Computed values

[r²SCAN] trigonal Ru-Ag-Co compound Ru3Ag2Co7 (space group P3m1) (remark: doubtful: it includes the strain energy of another functional's geometry): ΔE_f = 0.25 eV atom⁻¹
[MACE-MPA-0+D3(BJ) (machine-learned potential)] chalcostibite CuSbS2 (space group Pnma): ΔE_f = -0.34 eV atom⁻¹; vs experiment: formation enthalpy -127 kJ/mol (at 298 K, by electromotive force measurements)
[vdW-DF-C09] HfW4Se10 (space group P-3m1) (remark: doubtful: it includes the strain energy of another functional's geometry): ΔE_f = -0.42 eV atom⁻¹
[SOGGA11] rhombohedral Co-Pd compound Co3Pd2 (space group R-3m), ferromagnetic (remark: doubtful: it includes the strain energy of another functional's geometry): ΔE_f = 0.07 eV atom⁻¹
[TM] tetragonal Ru-Zn-Ga compound Ru4ZnGa5 (space group P4/mmm) (remark: doubtful: it includes the strain energy of another functional's geometry): ΔE_f = -0.34 eV atom⁻¹
[HSE06] TaCo2Al5 (space group I4/mmm): ΔE_f = -0.41 eV atom⁻¹
[N12] Ag2Li2MoO4 (space group C2/m) (remark: doubtful: it includes the strain energy of another functional's geometry): ΔE_f = -1.26 eV atom⁻¹
[rMS-RPBEl] rhombohedral Sc-Au-Cu-Zn compound Sc4AuCu2Zn (space group R-3m) (remark: doubtful: it includes the strain energy of another functional's geometry): ΔE_f = -0.47 eV atom⁻¹